When CsGdZnTe3 (Cmcm) is measured, the volume is 35.98 Å³/atom (153 K, diffraction).
Task: estimate the HSEsol result for CsGdZnTe3 (Cmcm).
Answer: volume per atom 35.9 Å³ per atom

Task: estimate the RPBE result for Ag2MoO4 (Fd-3m) (remark: the highest of several).
Answer: long-wavelength LO phonon frequency ωLO 819 cm-1

Q: What does HSEsol give for NaYTe4O10 (P4_2/nbc)?
A: The ΔHf is -1.63 eV per atom.

Experimentally, UO3 (Pm-3m) has a volume of 17.82 Å³/atom (diffraction).
Q: What does AM05 give for beta-uranium(VI) oxide?
A: The volume per atom is 15.4 Å³ per atom.